DFT-PBEsol run on Si4TiV (C2/m, No. 12), neutral vacancy on the vanadium sublattice, 36-atom simulation cell, with respect to the elemental phases (remark: doubtful: it relaxed to a cell whose proportions differ from the given one's by over 8%) finished: formation energy = 1.5 eV
DFT (LDA) run on Se10Sn4Ti (P-3m1, No. 164), neutral vacancy on the tin sublattice (site 1 of 2), 45-atom simulation cell, with respect to the elemental phases (remark: doubtful: it includes the strain energy of another functional's geometry) finished: formation energy = 4.5 eV
DFT-HSE06 run on Mo2S8WZr (P3m1, No. 156) finished: density of states within about 0.4 eV of the Fermi energy = 0.098 states/eV per atom
DFT-r2SCAN run on Ni13Ti3 (P-6m2, No. 187), cobalt on the nickel site (next to 8 Ni and 4 Ti), sublattice concentration 1/39 finished: density of states within about 0.4 eV of the Fermi energy = 0.767 states/eV per atom, spin polarisation near the Fermi level = -55.34 %, net magnetic moment of the simulation cell (spin only) = 11.09 Bohr magnetons, maximum spin magnetic moment on a single atom = 1.328 Bohr magnetons
DFT-r2SCAN run on CuGaHf2(110) surface (Fm-3m, No. 225), 9.2 Å thin film finished: vacuum work function = 4.2 eV
MS0 run on AuGaZr(110) surface (F-43m, No. 216), 17.6 Å thin film (remark: doubtful: it includes the strain energy of another functional's geometry) finished: E_surf = 1.9 J/m2
PET-MAD-S 1.6 (machine-learned potential) run on CN2Ti6 (P4_2/mnm, No. 136) finished: Voigt–Reuss–Hill shear modulus = 119.5 GPa, Young's modulus E in the Hill approximation = 297.4 GPa, elastic constant C11 = 297.2 GPa, elastic constant C12 = 160.3 GPa, elastic constant C13 = 112.3 GPa, elastic constant C33 = 384.0 GPa
r2SCAN+rVV10 run on GeSc2Se4 (R3m, No. 160), sulfur on the selenium site (site 1 of 4), sublattice concentration 1/16 finished: lattice parameter along the a axis = 3.800 angstrom, unit-cell edge length c = 40.56 angstrom, mean distance between the dopant and its 3 nearest neighbours = 2.480 angstrom, change in average atomic volume = -0.856 %
DFT-r2SCAN run on Ca5GaGe2 (I4/mcm) finished: lattice parameter along the a axis = 7.756 angstrom, unit-cell edge length c = 14.95 angstrom
DFT-PBEsol run on BaCaZn (P21/m) finished: density of states within about 0.4 eV of the Fermi energy = 1.029 states/eV per atom
DFT-r2SCAN run on Fe2Ir(100) surface (C2/m, No. 12), 4.2 Å thin film finished: density of states within about 0.2 eV of the Fermi energy = 0.772 states/eV per atom, spin polarisation near the Fermi level = -51.17 %, maximum spin magnetic moment on a single atom = 3.196 Bohr magnetons
HISS run on Al4Cu3Pt2 (P2/m, No. 10), palladium on the copper site (next to 5 Al, 2 Cu and 3 Pt), sublattice concentration 1/12 finished: density of states within about 0.4 eV of the Fermi energy = 0.274 states/eV per atom
DFT-r2SCAN run on NiCuC4N4, neutral C-on-N antisite in a sheet, 20-atom cell finished: ionisation energy = 6.3 eV
DFT-PBEsol run on Co3Fe13 (P4/mmm, No. 123) finished: lattice parameter along the a axis = 5.601 angstrom, unit-cell edge length c = 5.595 angstrom
r2SCAN+rVV10 run on HfN2Sc (R-3m, No. 166) finished: density of states within about 0.4 eV of the Fermi energy = 0.205 states/eV per atom
PBEsol+DMFT run on MnFeIrAl (R3m), Zn substituting for Fe, 1 in 8 finished: largest lasting magnetic moment of any d shell in the paramagnetic regime = 3.131 Bohr magnetons, largest unscreened (instantaneous) d-shell local moment = 3.380 Bohr magnetons
LAK run on Sn3Ti5 (P6_3/mcm, No. 193), antimony on the tin site, sublattice concentration 1/12 finished: density of states within about 0.4 eV of the Fermi energy = 0.799 states/eV per atom
DFT-r2SCAN run on AsNiS(100) surface (Pca2_1, No. 29), 11.2 Å thin film finished: E_surf = 0.5 J/m2
r2SCAN+D3(BJ) run on NbO6ScSr2 (C2/m, No. 12), chlorine on the oxygen site (5-fold site), sublattice concentration 1/24 finished: calculated largest gap near EF = 3.479 eV, calculated gap between the highest occupied and lowest unoccupied levels = 0.000 eV
DFT-r2SCAN run on GaIn2Sb3 (C2/m, No. 12) (remark: doubtful: it relaxed to a cell whose proportions differ from the given one's by over 8%; without LO-TO splitting) finished: top zone-centre optical mode = 157 cm⁻¹
DFT (LDA) run on O4RhScZn (Imma, No. 74), neutral zinc antisite on the scandium site, supercell of 28 atoms finished: calculated largest gap near EF = 0.660 eV, calculated gap between the highest occupied and lowest unoccupied levels = 0.000 eV
DFT-HSE06 run on Cu3O6Sr2Y, (101) thin film, roughly 11 angstroms thick, using the ordered phase's crystallographic axes, outermost copper atoms replaced by gold finished: density of states within about 0.2 eV of the Fermi energy = 0.096 states/eV per atom, spin polarisation near the Fermi level = 64.91 %, maximum spin magnetic moment on a single atom = 0.705 Bohr magnetons
DFT-HSE06 run on Au5Ba (P6/mmm, No. 191) finished: density of states within about 0.2 eV of the Fermi energy = 0.307 states/eV per atom
r2SCAN+SOC run on Ge2Hf2Pt (C2/m, No. 12) (remark: doubtful: it includes the strain energy of another functional's geometry) finished: formation energy = -0.8 eV atom⁻¹
DFT-HSE06 run on Al3AsGaN3(11-20) surface (P3m1, No. 156), 4.9 Å thin film finished: ionisation energy = 5.2 eV
PET-MAD-S 1.6 (machine-learned potential) run on ZrIr (Cmcm) finished: atomic volume = 18 Å³ per atom [experiment: ZrIr (Pm-3m): volume = 18.26 Å³/atom (diffraction)]
r2SCAN+rVV10 run on wurtzite InP, sodium on the indium site, sublattice concentration 1/18 (remark: doubtful: the moment doesn't fit the electron count, so bands are partly filled on this k-mesh) finished: net magnetic moment of the simulation cell (spin only) = 1.25 Bohr magnetons, maximum spin magnetic moment on a single atom = 0.191 Bohr magnetons
optB86b-vdW run on AsCu3Se4 (P-43m, No. 215) finished: density of states within about 0.4 eV of the Fermi energy = 0.476 states/eV per atom
HISS run on Fe3Al2 (Fdd2), (010) surface, 12.3 Å film (remark: doubtful: it includes the strain energy of another functional's geometry) finished: E_surf = 1.7 J/m2
DFT-r2SCAN run on Au2K3P2Rb (Pm, No. 6), neutral rubidium antisite on the gold site, supercell of 32 atoms finished: average outward movement of the atoms coordinating the defect site = 0.294 angstrom, maximum host-atom displacement Δr_max = 0.504 angstrom
mBEEF run on Nb3B2 (P4/mbm), Ti substituting for Nb (6-fold site), 1 in 18 (remark: doubtful: it includes the strain energy of another functional's geometry) finished: energy of substitution = 0.1 eV
evGW@r2SCAN run on Al10MgO16 (R3m, No. 160), neutral vacancy on the oxygen sublattice (site 4 of 8), supercell of 27 atoms finished: calculated largest gap near EF = 5.508 eV, calculated gap between the highest occupied and lowest unoccupied levels = 5.508 eV